We ran r²SCANh on rhombohedral BiGaO3 [R3c, No. 161] and found that its calculated largest energy gap near the Fermi level is 4.330 eV and its calculated energy separation between the highest filled and lowest empty states is 4.330 eV.
Experiment gives BeO (P63mc) an electron affinity of 1.5 eV. When the (10-10) wurtzite BeO surface (slab thickness = 9.3 Å) is calculated with DFT (PBEsol), the conduction band minimum below the vacuum level is 1.39 eV.
When the (110) beta-Y2Si2O7 surface [C2/m, No. 12] (slab thickness = 16.1 Å) is calculated with DFT (PBEsol), the calculated energy band gap is 4.29 eV.
We ran PBE+D4 on the (100) tetragonal In5As3Sb2 surface [I-4m2, No. 119] (slab thickness = 6.7 Å) (remark: doubtful: it includes the strain energy of another functional's geometry) and found that its surface energy σ is 0.61 J m-2.
When tetragonal Au2HgSiTe4 [I-42m, No. 121] is calculated with DFT (r2SCAN), the E_form is -0.07 eV atom⁻¹.
When a (010) film of TiPtSi2 (thickness ≈ 9 Å, indices referred to the ordered cell) is calculated with DFT (PBEsol), the work function is 4.83 eV.
We ran DFT (PBE) on the (110) cubic LiZnN surface [F-43m, No. 216] (slab thickness = 10.3 Å) and found that its E_vac − E_VBM is 3.67 eV.
We ran DFT (PBEsol) on the neutral point defect N_i in Ir (27-atom host supercell) and found that its density of states within about 0.4 eV of the Fermi energy is 0.908 states/eV per atom.
When the point defect Mg_Sc in cubic Sc4Ir7Si6 [Im-3m, No. 229] (1 out of 8) is calculated with DFT (r2SCAN), the unit-cell parameter a is 8.015 angstrom, the average of the 12 shortest interatomic distances from the doping site is 2.847 angstrom and the change in average atomic volume is -0.313 %.
When CdSn5O6 [Pm] is calculated with PBE+D3(BJ), the density of states within about 0.4 eV of the Fermi energy is 0.103 states/eV per atom.
When a (10-10) film of PdTe2 (about 10 Å thick, with Se for the outermost Te) is calculated with DFT (r2SCAN), the work function is 5.34 eV.
When GaSb (F-43m) is measured, the shear modulus is 34.2 GPa (isotropic average of measured elastic constants), the Young's modulus is 76 GPa (cubic, 298 K), the C11 is 88.34 GPa (cubic), the C12 is 40.23 GPa (single crystal, 300 K), the C44 is 43.2 GPa (300 K) and the Poisson's ratio is 0.3 (sphalerite). When GaSb is calculated with DFT (r2SCAN), the modulus of rigidity (Hill average) is 29.91 GPa, the modulus of elasticity (Hill average) is 74.84 GPa, the elastic constant C11 is 76.48 GPa, the elastic constant C12 is 36.95 GPa, the elastic constant C44 is 39.49 GPa and the Poisson's ratio from the Hill-averaged bulk and shear moduli is 0.251.
We ran DFT (PBE) on the (100) B27 TiSi surface (slab thickness = 16.3 Å) and found that its surface energy σ is 2.34 J m-2.
We ran DFT (PBEsol) on trigonal GaAlSb2 [P3m1, No. 156] and found that its volume per atom is 28.9 Å^3/atom.
When the (11-20) rhombohedral Si5CGe4 surface [R3m, No. 160] (slab thickness = 3.8 Å) is calculated with DFT (r2SCAN), the calculated minimum vertical band gap is 0.795 eV.
When LiTaO3 (R3c) is measured, a = 5.159, c = 13.76 Å (rhombohedral) and the density is 7.451 g/cm³ (trigonal, 293 K). We ran DFT (r2SCAN) on ferroelectric LiTaO3 [R3c, No. 161] and found that its unit-cell parameter a is 5.137 angstrom, its lattice parameter c is 13.80 angstrom, its density ρ is 7.452 g/cc, its mean nearest-neighbour distance is 1.936 angstrom and its minimum atomic pair distance r_min is 1.911 angstrom.
We ran PBE+rVV10L on a neutral Zr vacancy in ZrVAl6 [P4/mmm] (32-atom cell, from the pure elements) (remark: doubtful: it includes the strain energy of another functional's geometry) and found that its ΔE_f is 1.76 eV.
When a (100) film of HfO2 (about 12 Å thick, with S for the outermost O) is calculated with DFT (LDA), the calculated minimum vertical band gap is 1.446 eV.
We ran PBE+D3(BJ) on InSbSe3 [R3m] and found that its incompressibility is 39 GPa.
Measurements on Pt (Fm-3m) find a volume of 15.08 Å³/atom (diffraction). We ran DFT (LDA) on Pt [Fm-3m] and found that its volume per atom is 14.8 Å^3/atom.
When a (11-20) film of Y2CSe (slab thickness of about 7 Å, indexed in the ordered cell, Se atoms nearest the surface replaced with S) is calculated with DFT (PBEsol), the mean nearest-neighbour distance is 2.401 angstrom, the separation of the outermost nuclei along the surface normal is 5.788 angstrom and the substituent–host NN distance in the slab is 2.762 angstrom.
When a neutral Se interstitial in WSeTe [P-6m2] (24-atom cell) is calculated with rev-vdW-DF2, the largest displacement magnitude among host-lattice atoms is 0.345 angstrom.
We ran DFT (PBE) on the (010) orthorhombic Cs2Rb surface [Fmmm, No. 69] (slab thickness = 18.9 Å) and found that its work function is 2.05 eV.
We ran DFT (PBEsol) on cubic Fe4HfMnO8 [F-43m, No. 216] (remark: not the ground state; doubtful: the cell and its end members may not have kept one structure) and found that its ΔE_mix vs. Fd-3m Fe2HfO4 and Fd-3m Fe2MnO4 is 36.41 meV/atom.